| Crystal | Space group | System | Theory | Result | experimental value |
|---|---|---|---|---|---|
| Cl2HgPb2S2 | No. 12 | under biaxial strain of +3% in the (001) plane | HSE | maximum first-shell bond length around chlorine 3.911 Å; out-of-plane strain ε_⊥ for the (001) orientation 1.081 % | - |
| BiS3Sb3 | No. 166 | under biaxial strain of -1% in the (0001) plane | HSE06+D3(BJ) | theoretical E_gap 0.00 eV | - |
| NbS6SnV | No. 8 | - | PBEsol+DMFT | largest local d moment surviving at long times in the paramagnet 0.715 Bohr magnetons; max. instantaneous d moment 1.879 Bohr magnetons; quasiparticle mass enhancement factor m*/m_b 1.531 | - |
| CoGeMn2 | No. 123 | - | LDA | net magnetization 1.33 μB per atom | CoGeMn2 (F-43m): saturation moment per atom = 0.7475 μB (polycrystal, 5 K, SQUID) |